Crystal & Symmetry & System & Theory & PBE-optimized volume [Å³/atom] & Formation energy (DFT-PBE) [eV per atom] & lab value \\
\hline
CuNaS & P4/nmm & compare: mixture & PBE & 17.07 & -0.625 & - \\
rock-salt tin monosulfide & Fm$\bar{3}$m & compare: structure & PBE & 25.01 & -0.413 & volume = 24.39 Å³/atom (diffraction); SnS (Pnma): formation enthalpy = -100 kJ/mol (298 K) \\